Computed values

Crystal, Symmetry, Method, Result, experimental value
4H-cadmium diiodide, -, r²SCAN+rVV10, bulk modulus B_0 19 GPa, CdI2 (phase not stated): bulk modulus = 17.4 GPa
PdMnK2F6, "P4/m, tetragonal", r²SCAN+U, formation energy -2.6 eV atom⁻¹, -
YCuMgSe2S, Cmcm, HSE06, average volume per atom 20 A^3/atom, -
V2Hf, "R-3m, rhombohedral", PBE, formation energy 0.0 eV atom⁻¹, -
Sr2KClF4, "P4mm, tetragonal", r²SCAN, average volume per atom 20 A^3/atom, -
SrNaCsI4, "Imma, orthorhombic", r²SCAN, theoretical density 3.43 g/cc; E_hull (compound itself excluded from the hull) 80 meV per atom; cohesion energy 2.94 eV atom⁻¹, -
TlCo2SbO6, P312, r²SCAN, formation energy -1.3 eV atom⁻¹, -
calcium selenogallate, "I-4, tetragonal", HSE06, calculated energy gap 3.1 eV, -
Ba2MnRuO6, I4/mmm, r²SCAN+U, largest local moment 3.29 μB; saturation magnetic polarisation J_s 0.00 T; unsigned degree of spin polarisation at E_F 0.0 %; energy change from FM to the most stable non-FM ordering -113 meV per magnetic atom, -
PbHgF4, R-3m, r²SCAN, formation energy -2.1 eV atom⁻¹, -
NiO2, Pnma, r²SCAN, magnetic moment 0.0 Bohr magnetons per atom, -
Sr2CoO3Cl, P2/c, r²SCAN+U, largest local moment 2.82 μB; saturation magnetic polarisation J_s 0.00 T; energy change from FM to the most stable non-FM ordering -176 meV per magnetic atom, "Sr2CoO3Cl (P4/nmm): ordered moment = 2.82 μB (for Co, at 3 K, by neutron diffraction, on a powder)"
BiPtSe, P213, r²SCAN, Se-p fraction of N(E_F) 33 %, -
GdCuF6, I4/m, r²SCAN, magnetic moment 0.6 Bohr magnetons per atom, -
Ca3Mn2As2F4, I4/mmm, r²SCAN, magnetic moment 0.0 Bohr magnetons per atom, -
BeYbO2, "P2_1/c, monoclinic", HSE06, calculated energy gap 1.8 eV, -
Li2SiAs2, "Fdd2, orthorhombic", r²SCAN, theoretical density 3.29 g/cc; cohesion energy 3.25 eV atom⁻¹, -
calcium zirconium trioxide, "R-3, rhombohedral", r²SCAN, theoretical density 4.36 g/cc; E_hull (compound itself excluded from the hull) 17 meV per atom; cohesion energy 6.84 eV atom⁻¹, "CaZrO3 (perovskite type, Pnma): density = 4.621 g/cm³ (X-ray cell volume)"
AlFe8, "R-3, rhombohedral", r²SCAN, average volume per atom 12 A^3/atom, -
AlGaCdS4, "I-4, tetragonal", r²SCANh, calculated energy gap 3.8 eV, -
SnCu2Sr2Se4, "R-3m, rhombohedral", r²SCAN, average volume per atom 25 A^3/atom, -
Be4SiN4, Pm, PBE, calculated E_g^dir 4.10 eV, -
tantalum dioxide fluoride, "P3_121, trigonal", HSE06, calculated E_g^dir 4.89 eV, "TaO2F (Pm-3m): optical gap = 4.1 eV (powder, diffuse reflectance)"
Cu4YbBa2O8, "Cmmm, orthorhombic", r²SCAN, average volume per atom 13 A^3/atom, -